First-principles data

Cu2HgAlS4 (space group #121) was studied in r²SCAN+rVV10, where its area fraction of {001} facets in the Wulff shape equals 9.7 %.
The (103) surface of Sr2Zn3As2O2 (space group I4/mmm) was studied in DFT (r2SCAN), where its surface energy per unit area equals 0.74 J/m^2.
Sc3As2S (space group Immm) was studied in DFT (r2SCAN), where its formation energy from the elements equals -1.80 eV atom⁻¹.
Within DFT (r2SCAN), Rb2CuTaSe4 (space group Fddd) is found to have an ε∞ (r2SCAN) of 4.31.
Within r²SCAN+rVV10, NiIr3 (space group #139) is found to have a modulus of rigidity (G) of 181 GPa and a Young modulus of 462 GPa.
Within the study of a defect (r²SCAN, along one configuration coordinate), P(Te) in Te2O5 (ditellurium pentoxide) (space group #4) is found to have a full width at half height of the defect luminescence band at 300 K of 0.70 eV and a Huang-Rhys factor of the defect of 30.3.
L12 LuPt3 (space group Pm-3m) was studied in DFT (r2SCAN), where its average volume per atom equals 16.6 Å3/atom. In experiments on it, the volume is 16.33 Å³/atom (diffraction).
La2PdCu5(150) (space group #63) was studied in DFT (r2SCAN), where its surface energy per unit area equals 1.01 J/m^2.